Calculated properties

| Formula | Space group | Case | measured | Functional | Theoretical band gap [eV] |
|---|---|---|---|---|---|
| Pt2SSe2Te | P21 | sheet, 3 layers | - | rVV10 | 0.59 |
| ZrHfCSi | - | thin film exposing the (110) face, thickness ≈ 12 Å, indices referred to the ordered cell | - | hybrid DFT (HSE06) | 0.00 |
| InMnGaF6 | P312 | (11-20) surface, 8.1 Å film | - | hybrid DFT (HSE06) | 4.68 |
| Nb3Ag2 | I4/mmm | (110) surface, 9.5 Å film | - | HISS | 0.00 |
| WCs$_{2}$OBrCl$_{4}$ | I4mm, No. 107 | - | - | DFT (r2SCAN) | 0.00 |
| (100) NiMgO$_{3}$ surface | Pnma, No. 62 | 10.2 Å thick | - | HSEsol | 1.15 |
| (110) CaSr$_{6}$Ba$_{2}$ surface | C2/m, No. 12 | 10.8 Å thick | - | HSEsol | 0.00 |
| Bi$_{5}$Sn$_{2}$Cs$_{6}$Sb | P1, No. 1 | - | - | DFT (r2SCAN) | 0.00 |
| Ru (ruthenium) | R$\bar{3}$m, No. 166 | (0001) surface plane, 10.7 Å thick | bulk Ru (hexagonal, P63/mmc): band gap = 0 eV (a metal, no gap) | WC | 0.00 |
| (010) AlAu$_{4}$Pd surface | Amm2, No. 38 | 6.0 Å thick | - | hybrid DFT (HSE06) | 0.00 |
| NiTe | R3m | sheet, 1 layer | - | HSE12s+SOC | 0.00 |
| CuNiTe | P4/nmm, No. 129 | - | - | HSE03 | 0.00 |
| PdNiP | - | (100) film, about 14 Å thick (on the ordered crystal's own axes), with Co for the outermost Ni | - | DFT-PBEsol | 0.00 |
| ZnHgS2 | Pmc21 | - | - | hybrid DFT (HSE06) | 1.63 |
| Al$_{3}$CuPd$_{2}$ | P4/mmm, No. 123 | - | - | hybrid DFT (HSE06) | 0.00 |
| AgP$_{2}$BiSe$_{6}$ | R$\bar{3}$, No. 148 | 2D form, 2 layers thick | bulk AgP2BiSe6 (R-3): band gap = 1.44 eV (single crystal, optical transmission) | r2SCAN+D3(BJ) | 1.81 |